Compound & Space group & Case & Method & Remark & Result & lab value \\
\hline
monoclinic La₄ScAlLu₂O₁₂ & Cm & - & PBEsol & doubtful: it includes the strain energy of another functional's geometry & alloy formation enthalpy from the Pm parent compounds La₂ScLuO₆ and La₂AlLuO₆ 6.953 meV atom⁻¹ & - \\
monoclinic Cd₂P₃I(001) slab & C2/c & 11.1 Å film & PBEsol & doubtful: a missing or small moment may come from starting with too little spin, or none & E_vac − E_CBM 4.9 eV & - \\
trigonal TiSSe & P3m1 & atomically thin sheet, 2 layers & MS2 & - & WF 5.5 eV & - \\
rhombohedral NaBiS₂(112̄0) slab & R3̄m & 16.3 Å film & HSE06@PBE & - & E_vac − E_CBM 3.0 eV & - \\
Ni2InSn & Fm-3m & (110) surface, 6.7 Å film & PET-OMAD-S (machine-learned potential) & - & γ_surf 0.7 J m-2 & - \\
monoclinic HfTiZr₂Si₄O₁₆ & C2 & neutral Si-site vacancy (site 1 of 3), 24-atom cell & PBE & - & average outward displacement of the defect's nearest neighbors 0.217 Å; largest displacement magnitude among host-lattice atoms 0.273 Å & - \\
AlH3 & Pnnm & Ge substituting for Al (site 2 of 2), 8.33% Ge & LDA & doubtful & M_tot per cell 0.023 μB; largest single-site spin moment (m_max) 0.002 μB & - \\
tetragonal NiAs₂O₄ & P4₂/mbc & - & PBEsol & - & computed width of the largest electronic gap close to EF 0.586 eV; computed electronic gap between occupied and empty levels 0.586 eV & - \\
rhombohedral GaAl₃O₆ & R3̄ & substitutional Pb impurity at the Ga site, 1 in 4 & PBE & - & M_tot per cell 0.971 μB; largest single-site spin moment (m_max) 0.275 μB & - \\
tetragonal MoNi₄(110) slab & I4/m & 4.1 Å film & vdW-DF2 & - & WF 4.5 eV & - \\
4Hc-TaSe2 & P63mc & sheet, 2 layers & PBE+D3(BJ) & - & WF 5.4 eV & TaSe2 (P63/mmc): work function 5.5 eV (film, 4 layers, in-situ ultraviolet photoemission) \\
NbMo3C2N2 & P3m1 & - & PBEsol & - & DOS within ~0.4 eV of EF 0.288 states/eV per atom & - \\
tetragonal ZrFePdSi₂ & I4̄m2 & - & PBE & - & lattice parameter along the a axis 3.860 Å; unit cell dimension c 9.967 Å; ρ 6.927 g/cm³; average nearest-neighbor distance 2.461 Å; smallest interatomic separation 2.326 Å & - \\
rhombohedral Cs₂TiCl₃Br₃(112̄0) slab & R3m & 14.8 Å film & r2SCAN+rVV10 & - & computed energy gap 1.9 eV & - \\
tetragonal InGaBi₂(001) slab & P4̄m2 & 4.8 Å film & vdW-DF-cx & - & WF 4.7 eV & - \\
CuInTe2 & C2/m & - & PBE & - & DOS within ~0.2 eV of EF 0.659 states/eV per atom; mean Fermi velocity ⟨vF⟩ 5.728 10⁵ m/s & - \\
hexagonal Na₃I₂Br(112̄0) slab & P6̄m2 & 6.5 Å film & PBE+D3(BJ) & - & computed direct gap Eg,dir 3.784 eV & - \\
cubic Pb₂FeTaO₆ & Fm3̄m & - & MACE-MPA-0 (machine-learned potential) & not the ground state & volume per atom 13 Å³ per atom & - \\
HfSeTe & - & sheet & PBEsol & - & DOS within ~0.4 eV of EF 0.215 states/eV per atom & - \\
PtNiAl₃ & - & thin film exposing the (112̄0) face, about 8 Å thick, with Ru for the outermost Al & PBEsol & doubtful & WF 5.0 eV & - \\
tetragonal Y₂Tl₅In & I4/mmm & - & r2SCAN & - & DOS within ~0.4 eV of EF 0.464 states/eV per atom & - \\
monoclinic Dy₂TaNbO₈ & P2 & - & HSE06 & doubtful: it includes the strain energy of another functional's geometry & alloy formation enthalpy from the P2/c parent compounds DyTaO₄ and DyNbO₄ 6.025 meV atom⁻¹ & - \\
rhombohedral Bi₂Te₃ & R3̄m & atomically thin sheet, 1 layer & SevenNet-0+D3(BJ) (machine-learned potential) & - & formation energy from the elements -0.2 eV per atom & - \\
LaRhGe3 & I4mm & (100) surface, 8.9 Å film & revPBE & - & WF 3.9 eV & - \\